[r2SCAN meta-GGA] SnZrO3 (space group Pm-3m), on the lattice of PbZrO3: computed lowest direct bandgap = 2.105 eV
[MACE-MPA-0 (machine-learned potential)] tetragonal ordered Cd₀.₅Zn₀.₅Te (space group I4̄2d): G_Hill = 15.86 GPa, Young's modulus (Voigt–Reuss–Hill average) = 41.98 GPa, elastic stiffness c11 = 52.48 GPa, elastic stiffness c12 = 33.94 GPa, elastic stiffness c13 = 33.57 GPa, elastic stiffness c33 = 50.00 GPa
[DFT (PBEsol)] cubic LaFeO₃ (space group Pm3̄m): ΔHf = -2.50 eV/atom; vs measured: LaFeO3 (Pnma): formation enthalpy = -1374 kJ/mol, or -2.848 eV/atom (298 K)
[WC] tetragonal BaTiO₃ (space group P4mm), ε_biax = -1% in the (100) plane: cell volume per atom = 12.6 Å^3/atom; vs measured: unstrained BaTiO3 (P4mm): volume = 12.81 Å³/atom (298 K, diffraction)
[DFT (PBEsol)] tetragonal LiAgO (space group I4/mmm), starting from the I4/mmm structure (remark: doubtful: it includes the strain energy of another functional's geometry): ΔHf = -1.05 eV/atom
[DFT (PBE)] tetragonal ZrOSe (space group P4̄m2) (remark: doubtful: it relaxed to a cell whose proportions differ from the given one's by over 8%): directionally averaged hole effective mass (harmonic mean) = 0.573 mₑ
[MACE-MPA-0 (machine-learned potential)] rhombohedral LuAlO₃ (space group R32): cell volume per atom = 11.1 Å^3/atom
[DFT (PBEsol)] trigonal ordered In₀.₅Al₀.₅P (space group P3m1): cell volume per atom = 22.8 Å^3/atom
[MS2] Ni (space group Fm-3m), spins ferromagnetic: cell volume per atom = 10.5 Å^3/atom; vs measured: Ni (Fm-3m): volume = 10.94 Å³/atom (diffraction)
[PBE+D3(BJ)] tetragonal CuSe (space group P4/nmm), ε_biax = +0.8% in the (001) plane: N(E) within ~0.2 eV of EF = 0.693 states/eV per atom, strain energy = 0.455 meV/atom, mean in-plane stress σ∥ (positive = tensile) = 0.728 GPa
[DFT (PBE)] rhombohedral TaWGe₂ (space group R3̄m): cell volume per atom = 17.7 Å^3/atom
[PET-OMAD-S (machine-learned potential)] orthorhombic Ga₂AlAs₂Sb (space group Imm2), [100] axis strained by -2.25%, remaining dimensions unchanged (remark: without LO-TO splitting): highest Γ-point phonon frequency = 360 cm-1
[revPBE] trigonal Hg₃Zn₃SeTe₅ (space group P3m1): computed band gap Eg = 0.00 eV
[PBE+D3(BJ)] trigonal WMo₃S₄Se₄ (space group P3m1), ε_biax = +1.2% in the (0001) plane: strain energy = 3.912 meV/atom, mean in-plane stress σ∥ (positive = tensile) = 2.924 GPa
[DFT (PBE)] rhombohedral AgSbS₂ (space group R3̄m): crystallographic density Dx = 5.665 g/cm3, avg. NN distance rNN = 2.780 Å, length of lattice vector a = 3.965 Å, lattice parameter c = 18.97 Å, average of the 6 shortest interatomic distances from the Sb site = 2.787 Å; vs measured: AgSbS2 (miargyrite, C2/c): density = 5.26 g/cm³
[GFN1-xTB (tight binding)] Ga3P2As (space group Imm2), on the lattice of In3P2As: B0 = 28 GPa